DFT results

Within DFT-PBEsol, CoYS₃ in Pm-3m is found to have a DOS near E_F (about ±0.2 eV) of 1.080 states/eV per atom.
Within DFT-PBE, cubic cesium lead fluoride in Pm-3m is found to have an average volume per atom of 24 Å³ per atom. As measured, CsPbF3 (Pm-3m) has a volume of 21.77 Å³/atom (diffraction).
Within DFT-PBEsol, cubic perovskite barium zirconate (+2.4% uniaxial strain along [111], other dimensions held) is found to have a calculated bandgap of 3.0 eV. Experimentally, unstrained BaZrO3 (Pm-3m) has a band gap of 5.02 eV (powder, diffuse reflectance).
Al4Sb3P in P-43m was studied in DFT-PBEsol, where its average volume per atom equals 27 Å³ per atom.
Within DFT (LDA), Si2GeSn in Cm (-3.6% uniaxial strain along [100]) is found to have an a-axis length of 20.38 angstrom, a unit-cell parameter b of 4.019 angstrom, a c of 7.108 angstrom, a D_calc of 4.467 g/cm3, a mean distance to the closest neighbouring atom of 2.405 angstrom and a minimum first-shell coordination distance d_min of Ge of 2.414 angstrom.
Within DFT-r2SCAN, VZr₃O₈ in Pm-3m is found to have an E_form of -3.3 eV/atom.
TiSn₃S₅Se₃ in P3m1 was studied in rVV10, where its average volume per atom equals 24 Å³ per atom.
PbBaO₂ in R-3m was studied in AM05, where its calculated bandgap equals 0.0 eV.
Within DFT-PBE, CoAl in R-3m (spins ferromagnetic) is found to have an a-axis length of 2.714 angstrom, a c of 11.63 angstrom, a D_calc of 5.771 g/cm3 and a mean distance to the closest neighbouring atom of 2.492 angstrom. Experimentally, CoAl (Pm-3m) has a density of 6.1 g/cm³.
Within DFT-PBEsol, NiPtSi₂ in Pmn2₁ (-1% uniaxial strain along [010]) is found to have a DOS near E_F (about ±0.2 eV) of 0.268 states/eV per atom, an E_strain of 0.818 meV/atom and a σ (uniaxial, tension positive) of -1.676 GPa.
TiCu in P-6m2 (at 4.5 GPa) was studied in DFT-r2SCAN, where its DOS near E_F (about ±0.2 eV) equals 1.031 states/eV per atom and its mean Fermi speed equals 3.055 10⁵ m/s.
Within PBE+D2, BP (boron phosphide) in Fmm2 is found to have a calculated bandgap of 0.0 eV. Measurements on BP (phase not stated) find a band gap of 2.1 eV (approximate value).
AlGaIn₄N₆ in Cm (-2.4% uniaxial strain along [100]) was studied in DFT-PBEsol, where its orientationally averaged effective hole mass (harmonic average) equals 0.222 mₑ, its E_strain equals 4.931 meV/atom and its σ (uniaxial, tension positive) equals -4.519 GPa.
C11b NbSi2 in I4/mmm was studied in SCAN, where its average volume per atom equals 15 Å³ per atom. In experiments on NbSi2 (P6222), the volume is 14.60 Å³/atom (diffraction).
Ti₂HfSrBa₂O₉ in Cmmm (-2% biaxial strain in the (001) plane) was studied in DFT-r2SCAN, where its a-axis length equals 5.583 angstrom, its unit-cell parameter b equals 16.72 angstrom, its c equals 4.097 angstrom, its D_calc equals 6.779 g/cm3, its mean distance to the closest neighbouring atom equals 2.124 angstrom and its minimum first-shell coordination distance d_min of Sr equals 2.764 angstrom.
GaGeSbSe₄ in I-4m2 (at 3 GPa) was studied in DFT (LDA), where its DOS near E_F (about ±0.2 eV) equals 0.299 states/eV per atom.
Pb2InTaO6 in P4/mmm was studied in r2SCAN+rVV10, where its lowest Γ-point phonon frequency excluding acoustic modes (imaginary reported as negative) equals -167.0 cm⁻¹.
ordered PbS₀.₅Se₀.₅ in P4/nmm (+1.5% biaxial strain in the (001) plane, other dimensions held) was studied in DFT-r2SCAN, where its m_e* equals 0.17 mₑ.
A 2D sheet of GeS₂ (germanium disulfide) was studied in revPBE+D3(BJ), where its electron affinity χ equals 3.8 eV.
ordered Ga₁.₅Al₀.₅O₃ in R3 (+0.75% uniaxial strain along [0001]) was studied in DFT-PBEsol, where its lowest Γ-point phonon frequency excluding acoustic modes (imaginary reported as negative) equals 163.1 cm⁻¹, its average high-frequency dielectric constant equals 4.068, its directionally averaged long-wavelength refractive index equals 2.017 and its optical anisotropy Δn (n_e − n_o) equals -0.020.
S in P3221 was studied in DFT-PBEsol, where its average volume per atom equals 25 Å³ per atom. Measurements on S (Fddd) find a volume of 25.76 Å³/atom (298 K, diffraction).
Within PET-OMat-S (machine-learned potential), Heusler SnCuRh₂ in Fm-3m is found to have a G_VRH of 65.17 GPa, an E_VRH of 173.8 GPa, a C11 of 223.1 GPa, a C12 of 148.7 GPa, a C44 of 94.79 GPa and a Poisson's ratio (Voigt–Reuss–Hill average) of 0.333.
Ni₄Pd₄CoFe₃ in Pmm2 was studied in DFT-PBEsol, where its DOS near E_F (about ±0.4 eV) equals 0.845 states/eV per atom, its spin polarization around the Fermi energy equals -59.30 % and its largest on-site spin moment equals 3.086 μB.
Ir₃Mo in Pm-3m was studied in DFT-PBEsol (remark: without LO-TO splitting), where its maximum zone-center phonon frequency (no LO-TO splitting) equals 164 cm⁻¹.